First-principles data

Compound, Symmetry, Case, Theory, Remark, Calculated smallest direct gap [eV], measured
monoclinic ordered Ga0.5Al0.5Sb, Pm, +0.8% [010] uniaxial strain, HSE06@PBE, -, 1.019, -
NaGaSe2, I4/mcm, -, DFT-PBEsol, -, 1.638, -
triclinic Ti2SiGeN4O2, P1, "+1% biaxial strain in (001), no Poisson relaxation", r2SCAN+rVV10, -, 2.820, -
monoclinic Ga5AlP3As3, Pm, +1.2% isotropic strain within the (010) plane, PBEsol+D3(BJ), -, 0.734, -
w-BN, P63mc, -3% biaxial strain in the (10-10) plane, non-SCC DFTB (tight binding), -, 8.501, "BN (hexagonal (layered), P63/mmc): smallest direct gap 6.42 eV (film, 300 K, photocurrent excitation spectroscopy)"
rhombohedral ZnIn2SiO6, R-3, +3% isotropic strain within the (0001) plane, HSE06@PBE, -, 2.801, -
PbSiC2, P63mc, -, B3LYP, -, 2.157, -
InS, -, isolated sheet, DFT (LDA), -, 1.586, -
rhombohedral PbZnS2, R-3m, 2 GPa, hybrid DFT (HSE06), -, 1.509, -
monoclinic Cs4PbSnSe6, Cm, +3% isotropic strain within the (001) plane, DFT (LDA), -, 0.872, -
orthorhombic Pb2O3, Cmcm, "+2% strain along the [100] axis, no transverse cell relaxation", DFT-PBEsol, -, 0.879, -
tetragonal ordered In0.5Al0.5Sb, P-4m2, -, PBE0, -, 1.957, -
Bi2TeSe, P3m1, +2% biaxial strain in the (0001) plane, HSE06@PBE, "doubtful: the step to a band edge, which was taken from another method's bands, may not hold here", 0.365, -
Cd2STe, P3m1, "+1.5% biaxial strain in the (0001) plane, other dimensions held", hybrid DFT (HSE06), -, 0.690, -
GeSiO4, P2, -, hybrid DFT (HSE06), -, 6.134, -
rutile GeO2, P42/mnm, +1% isotropic strain within the (001) plane, hybrid DFT (HSE06), -, 3.081, "unstrained GeO2 (rutile, P42/mnm): band gap 4.68 eV"